Within WC, the Cd-La-Y compound Cd4LaY (F-43m) is found to have a formation enthalpy of -0.33 eV atom⁻¹.

Within GGA-PBEsol, the Y-Pd-Li-Ag compound Y6Pd2Li3Ag (I4mm) is found to have a formation enthalpy of -0.29 eV atom⁻¹.

Ca2Pt3Au (R-3m) was studied in vdW-DF-C09, where its formation enthalpy equals -0.87 eV atom⁻¹.

RbTlCu2I4 (rubidium thallium copper iodide) (I222) was studied in HSE06, where its formation enthalpy equals -0.79 eV atom⁻¹.

SrAg2SiS4 (I222) was studied in PET-OMat-S (machine-learned potential), where its formation enthalpy equals -0.87 eV atom⁻¹.

Within GGA-PBEsol, the Zr-V-W compound ZrVW (Imma) is found to have a formation enthalpy of -0.08 eV atom⁻¹.

Within r²SCAN, Be2Zn3CdSe2Te4 (C2) is found to have a formation enthalpy of -0.58 eV atom⁻¹.

Within PET-OMat-S (machine-learned potential), Rb2PBr5 (I4mm) is found to have a formation enthalpy of -1.19 eV atom⁻¹.

Within r²SCAN, the Lu-Ag-Sn compound LuAgSn (P63mc) is found to have a formation enthalpy of -0.56 eV atom⁻¹.

HfSe5 (hafnium selenide) (Cmcm) was studied in revTPSS (remark: doubtful: it includes the strain energy of another functional's geometry), where its formation enthalpy equals -0.72 eV atom⁻¹.

Within LDA, the Hf-Nb-Zn compound HfNbZn2 (Fm-3m) is found to have a formation enthalpy of -0.05 eV atom⁻¹.

In3SbS3 (Cm) was studied in rMS-RPBEl (remark: doubtful: it includes the strain energy of another functional's geometry), where its formation enthalpy equals -0.33 eV atom⁻¹.

Within r2SCAN+SOC, Cs2Cd2SnTe4 (cesium cadmium tin telluride) (C2/m) is found to have a formation enthalpy of -0.79 eV atom⁻¹.

Within r2SCAN+D3(BJ)-ATM, BaBiAsB2O7 (R3) is found to have a formation enthalpy of -2.25 eV atom⁻¹.

VRu2Si (vanadium ruthenium silicide) (P4/mmm) was studied in BEEF-vdW, where its formation enthalpy equals -0.50 eV atom⁻¹.

Ag2Au2TeSe (Cmm2) was studied in LDA, where its formation enthalpy equals 0.04 eV atom⁻¹.

Within GGA-PBEsol, Ba2CuPdGe6 (barium copper palladium germanide) (Amm2) is found to have a formation enthalpy of -0.53 eV atom⁻¹.

Within GGA-PBEsol, YFeB2O6 (R-3) (remark: not the ground state) is found to have a formation enthalpy of -2.47 eV atom⁻¹.

the Ti-Mo compound TiMo2 (P4/nmm) was studied in HSE06 (remark: doubtful: it includes the strain energy of another functional's geometry), where its formation enthalpy equals -0.05 eV atom⁻¹.

Within LDA, the La-Pt-Ni-Ga compound LaPtNiGa (R3m) is found to have a formation enthalpy of -0.75 eV atom⁻¹.

Within r2SCAN+rVV10, Ge2Bi2STe4 (R3m) is found to have a formation enthalpy of -0.14 eV atom⁻¹.

BaPtZnIn (R3m) was studied in HSE06 (remark: doubtful: it includes the strain energy of another functional's geometry), where its formation enthalpy equals -0.63 eV atom⁻¹.

Sr2ZrTiO6 (strontium zirconium titanium oxide) (C2/m) was studied in GGA-PBEsol, where its formation enthalpy equals -3.31 eV atom⁻¹.

stannite-type CZTSe was studied in MACE-MPA-0 (machine-learned potential), where its formation enthalpy equals -0.40 eV atom⁻¹. When Cu2ZnSnSe4 (I-4) is measured, the formation enthalpy is -392 kJ/mol, or -0.5079 eV/atom (calorimetry of direct synthesis from the elements).